Calculated properties

In experiments on Ba2ZnO3 (C2/c), the volume is 17.36 Å³/atom (diffraction). At the rigid-ion Morse (force field) level, Ba2ZnO3 [Immm, #71] shows a volume of 17.5 Å³/atom.

According to rev-vdW-DF2, MnGeO2 [Cmc2_1, #36] (-2% biaxial strain parallel to (010)) has a volume of 13.1 Å³/atom.

At the r2SCAN level, NaAgMnTe2 [Cm, #8] (at a pressure of 1 GPa) shows a volume of 26.7 Å³/atom.

According to rev-vdW-DF2, TaPt2S2Se4 [P3m1, #156] (+2% [11-20] uniaxial strain, lateral dimensions fixed) has a density of states within about 0.2 eV of the Fermi level of 0.293 states/eV per atom, an energy relative to the unstrained cell of 3.605 meV/atom and a uniaxial stress, positive in tension of 2.743 GPa.

At the LDA level, Rb3AuGe4 [Pmmn, #59] (keeping the Cs3AuGe4 lattice) (remark: doubtful) shows a mean electron mass of 0.35 m_e.

At the PBEsol level, VNi3Se4 [Ima2, #46] shows a density of states within about 0.4 eV of the Fermi level of 0.775 states/eV per atom, a spin polarisation near the Fermi level of 5.25 %, a largest spin moment on one atom of 0.533 μB and an energy relative to the P-43m order of 98.25 meV/atom.

At the r2SCAN level, Ba2SrCaS4 [P2/m, #10] shows a theoretical band gap of 2.56 eV.

According to r2SCAN, NaCuI6 [P-1] has a transverse speed of sound in a polycrystal of 0.970 km/s and an elastic Debye temperature of 91.85 K.